Calculated properties

compound & symmetry & system & functional & remark & result & measured \\
\hline
PdAu$_{4}$Cu$_{3}$Sn$_{4}$ & C2/m & -2.4% uniaxial strain along [001] & r2SCAN & - & longest Cu bond length in the first coordination shell 2.927 Å; average lateral strain 0.753 % & - \\
ordered InP$_{0.5}$Sb$_{0.5}$ & P$\bar{4}$m2 & - & MACE-MPA-0+D3(BJ) (machine-learned potential) & - & elastic constant C$_{44}$ 26.93 GPa; ν$_{VRH}$ 0.346; empirically estimated Vickers hardness 2.787 GPa; longitudinal wave velocity of the polycrystalline aggregate 3.852 km s⁻¹; S-wave velocity of the polycrystalline material 1.871 km s⁻¹; θ$_{D}$ from elastic constants 201.2 K & - \\
MgZn$_{5}$S$_{6}$ & Cm & at 2 GPa & PBE0@PBE & - & calculated E$_{g}$^dir 4.199 eV & - \\
TaW$_{2}$Mo$_{3}$N$_{6}$ & P3m1 & +0.75% biaxial strain in the (11-20) plane & PBEsol & - & a-axis length 2.962 Å; c lattice constant 18.85 Å; density 10.77 g/cm^3; mean nearest-neighbour distance 1.980 Å; minimum first-shell distance around Mo 1.957 Å; longest Mo bond length in the first coordination shell 2.057 Å & - \\
ordered AgGaS$_{0.25}$Se$_{1.75}$ & P3m1 & at 2 GPa & r2SCAN & - & density of electronic states g(E) within roughly 0.4 eV on either side of the Fermi level 0.505 states/eV per atom & - \\
beta-cristobalite silica & Fd$\bar{3}$m & - & r2SCAN & - & electron effective mass m* 0.60 m_e & SiO2 (amorphous): electron mass = 0.5 m_e (film, tunnelling effective mass, thermally grown thin oxide, Fowler-Nordheim tunnelling) \\
TiTe$_{2}$ (titanium ditelluride) & - & freestanding sheet & HSE06 & - & calculated electronic band gap 0.0 eV & - \\
Mg5ZnSe6 & Cmmm & - & LDA & - & hole effective mass (harmonic mean over directions) 0.475 m_e & - \\
CaMnSi & P4/nmm & - & PBEsol & - & atomic volume 19 Å³/atom & volume = 20.81 Å³/atom (diffraction) \\
ordered SnHf$_{0.5}$Ti$_{0.5}$O$_{3}$ & Amm2 & +1.2% uniaxial strain along [001] & PBEsol & - & hole effective mass (harmonic mean over directions) 0.488 m_e; strain energy E$_{s}$ 0.551 meV/atom; uniaxial stress (tension positive) 1.365 GPa & - \\
hawleyite (cadmium sulfide) & - & at 2 GPa & PBE & - & atomic volume 25 Å³/atom & CdS (F-43m) at ambient pressure: volume = 24.81 Å³/atom (diffraction) \\
FeB-type titanium monosilicide & - & +0.5% uniaxial strain along [010] & PBEsol & - & lowest zone-center optical phonon frequency (negative if imaginary) 171.3 cm⁻¹ & - \\
Pd$_{6}$GeSi$_{2}$ & P$\bar{6}$ & - & r2SCAN & - & atomic volume 14 Å³/atom & - \\
CoPt$_{2}$Ni$_{2}$Si$_{4}$ & P3m1 & +1% uniaxial strain along [0001] & r2SCAN & - & density of electronic states g(E) within roughly 0.2 eV on either side of the Fermi level 0.456 states/eV per atom & - \\
Ga$_{2}$CS & R3m & - & r²SCAN+D3(BJ) & - & electron effective mass m* 0.33 m_e & - \\
GaAlSbBi & Pmm2 & - & PBE & doubtful & ν$_{VRH}$ 0.262 & - \\
BaHfSi3O9 & P-6c2, #188 & - & HSE06@PBE & - & calculated electronic band gap 6.5 eV & - \\
CoFe$_{2}$Ni & P4/mmm & - & EAM (force field) & - & K$_{0}$ 141 GPa & - \\
Fe$_{2}$PSe$_{5}$ & Imma & - & PBEsol & - & magnetic moment per atom 0.0 Bohr magnetons per atom & - \\
Cd$_{2}$PtZn & P4/mmm & -3.6% biaxial strain in the (001) plane & PBEsol & doubtful & average Fermi velocity 9.465 10⁵ m/s; strain energy E$_{s}$ 16.58 meV/atom & - \\
B2 HfRu & Pm$\bar{3}$m & - & LDA & - & atomic volume 16 Å³/atom & volume = 16.77 Å³/atom (diffraction) \\
half-Heusler YPdBi & F-43m & - & r2SCAN & - & arithmetic mean of the Voigt and Reuss shear moduli 41.71 GPa; E$_{Hill}$ 107.8 GPa; elastic constant C$_{11}$ 138.8 GPa; elastic constant C$_{12}$ 60.27 GPa; elastic constant C$_{44}$ 43.41 GPa & - \\
KVS$_{2}$ & R3m & on the lattice of KVSe2 & PBE & - & density of electronic states g(E) within roughly 0.2 eV on either side of the Fermi level 1.036 states/eV per atom; average Fermi velocity 0.915 10⁵ m/s; spin polarization around the Fermi energy 100 %; maximum spin magnetic moment on a single atom 1.927 μ_B & - \\
GaSe (gallium selenide) & Fm$\bar{3}$m & - & PBE+D3(BJ) & - & density of electronic states g(E) within roughly 0.2 eV on either side of the Fermi level 0.403 states/eV per atom; average Fermi velocity 10.03 10⁵ m/s & - \\
ZrRu6Si6 & P6/mmm & - & r2SCAN & doubtful & magnetic moment per atom 0.2 Bohr magnetons per atom & - \\
TiSiO$_{4}$ (titanium orthosilicate) & P2 & - & r2SCAN & - & minimum first-shell distance around Ti 1.804 Å; longest Ti bond length in the first coordination shell 1.818 Å & - \\
PbGe$_{3}$ & R3m & - & LDA & without LO-TO splitting & highest-frequency Γ mode without LO–TO splitting 260 cm⁻¹ & - \\
SnHgSeTe & - & sheet, +1.5% biaxial strain in its plane & PBEsol & - & strain energy E$_{s}$ 1.765 meV/atom; mean in-plane stress (σ$_{xx}$ + σ$_{yy}$)/2 (negative in compression) 0.643 N/m & - \\
YCo2Si2 & I4/mmm & - & PBEsol & - & formation energy from the elements -0.9 eV atom⁻¹ & - \\
rutile-type palladium(II) fluoride & P4$_{2}$/mnm & - & PBEsol & - & density 5.982 g/cm^3; a-axis length 4.816 Å; c lattice constant 3.457 Å; average distance from the Pd site to its 6 nearest neighbors 2.145 Å & density = 5.8 g/cm³ (tetragonal), a = 4.94, c = 3.387 Å (rutile type) \\
ordered Ge$_{0.25}$Si$_{0.75}$ & Cmcm & +3% uniaxial strain along [001] & HSE06@PBE & - & calculated electronic band gap 0.8 eV & - \\
Co$_{3}$NiSi$_{8}$ & Cmmm & +1% uniaxial strain along [010] & r2SCAN & - & density of electronic states g(E) within roughly 0.4 eV on either side of the Fermi level 0.242 states/eV per atom; strain energy E$_{s}$ 0.518 meV/atom; uniaxial stress (tension positive) 1.437 GPa & - \\